{"formula": "orthorhombic MnCoSi", "sg": "Pnma, orthorhombic", "case": "pH: 7", "xc": "a Pourbaix diagram (r²SCAN, with tabulated energies of ions and oxides)", "aqueous decomposition free energy ΔG_pbx at 1.23 V and pH 7 [eV per atom]": 5.07, "proportion of atoms other than O and H forming aqueous or gaseous species at 1.23 V and pH 7 [%]": 33, "volume of O-bearing solid corrosion products normalized to the volume of material consumed (pH 7, 1.23 V)": 1.5}
{"formula": "Ca23PdHf4O32", "sg": "Cmmm, orthorhombic", "case": "pH: 7", "xc": "a Pourbaix diagram (r²SCAN, with tabulated energies of ions and oxides)", "aqueous decomposition free energy ΔG_pbx at 1.23 V and pH 7 [eV per atom]": 0.56, "proportion of atoms other than O and H forming aqueous or gaseous species at 1.23 V and pH 7 [%]": 82, "volume of O-bearing solid corrosion products normalized to the volume of material consumed (pH 7, 1.23 V)": 0.2}
{"formula": "La3AlO6", "sg": "Cmc2_1, orthorhombic", "case": "pH: 7", "xc": "a Pourbaix diagram (r²SCAN, with tabulated energies of ions and oxides)", "aqueous decomposition free energy ΔG_pbx at 1.23 V and pH 7 [eV per atom]": 0.29, "proportion of atoms other than O and H forming aqueous or gaseous species at 1.23 V and pH 7 [%]": 75, "volume of O-bearing solid corrosion products normalized to the volume of material consumed (pH 7, 1.23 V)": 0.3}
{"formula": "Li2MnN2", "sg": "P-3m1, trigonal", "case": "pH: 7", "xc": "a Pourbaix diagram (r²SCAN, with tabulated energies of ions and oxides)", "aqueous decomposition free energy ΔG_pbx at 1.23 V and pH 7 [eV per atom]": 2.46, "proportion of atoms other than O and H forming aqueous or gaseous species at 1.23 V and pH 7 [%]": 80, "volume of O-bearing solid corrosion products normalized to the volume of material consumed (pH 7, 1.23 V)": 0.7}